DFT results

Ga3AlAsSb3 in R3m, -1.5% biaxial strain in the (0001) plane by PET-MAD-S 1.6+D3(BJ) (machine-learned potential) → volume 26 Å³ per atom
HfZrTiN3 in P3m1, +1% uniaxial strain along [0001] by PET-MAD-S 1.6 (machine-learned potential) → volume 11 Å³ per atom
Pt2Ni3Ge2Si3 in P3m1, at 12 GPa by PET-OMat-S (machine-learned potential) → volume 14 Å³ per atom
MgScPtSi in P6_3mc, uniaxially strained by -3% along [1-100] by PET-MAD-S 1.6 (machine-learned potential) → volume 17 Å³ per atom
TiN in P63/mmc, +2% uniaxial strain along [11-20] by PBEsol → volume 10 Å³ per atom; vs observed: unstrained TiN (Fm-3m): volume 9.49 Å³/atom (diffraction)
anatase-type SnO2, uniaxially strained by -2% along [110] by PET-OMat-S (machine-learned potential) → volume 14 Å³ per atom; vs observed: unstrained SnO2 (P42/mnm): volume 11.91 Å³/atom (diffraction)
Hf2ZrCN in R3m by PET-MAD-S 1.6 (machine-learned potential) → volume 15 Å³ per atom
SrCaNi5Zn5 in Cmm2, uniaxially strained by -3% along [100] by LDA → volume 14 Å³ per atom
ordered Hg0.5Zn0.5S in P3m1, uniaxially strained by +1% along [11-20] by Stillinger-Weber (force field) → volume 22 Å³ per atom
ordered In0.75Ga0.25P0.25As0.75 in R3m, uniaxially strained by +3% along [11-20] by GFN1-xTB (tight binding) → volume 26 Å³ per atom
MgZnO2 in P3m1, +1% biaxial strain in the (0001) plane by optB88-vdW → volume 12 Å³ per atom
ordered GaP0.25As0.75 in P3m1, at 6 GPa by GFN1-xTB (tight binding) → volume 22 Å³ per atom
Si2CGe in P-4m2 by LDA → volume 15 Å³ per atom
ordered NbWS3.5Se0.5 in P3m1 by GFN1-xTB (tight binding) → volume 17 Å³ per atom
RbLaS2 in R-3m by PBE → volume 31 Å³ per atom; vs observed: volume 30.54 Å³/atom (293 K, diffraction)
PbSnSSe in P4/mmm, uniaxially strained by +2% along [110] by LDA → volume 26 Å³ per atom
rhombohedral Ni3Se2 in R32, -0.5% biaxial strain in the (0001) plane by PBEsol → volume 14 Å³ per atom; vs observed: unstrained Ni3Se2 (R32): volume 15.22 Å³/atom (diffraction)
Cd2In in I4/mmm by PET-MAD-S 1.6 (machine-learned potential) → volume 24 Å³ per atom
PbGe3 in P-4m2 by PBEsol → volume 27 Å³ per atom
fergusonite YNbO4 in C2/c, uniaxially strained by +1.5% along [001] by PBEsol → volume 12 Å³ per atom; vs observed: unstrained YNbO4 (C2/c): volume 12.36 Å³/atom (diffraction)
NbW in R-3m, at 12 GPa by PET-MAD-S 1.6 (machine-learned potential) → volume 16 Å³ per atom
ordered HgSe0.8Te0.2 in I-4m2, uniaxially strained by -3% along [001] by PET-OMat-S (machine-learned potential) → volume 32 Å³ per atom
Ti3IrSi4 in Pm, -0.5% biaxial strain in the (001) plane by PBEsol → volume 14 Å³ per atom
NaSc2AuO4 in C2/m by PBE → volume 14 Å³ per atom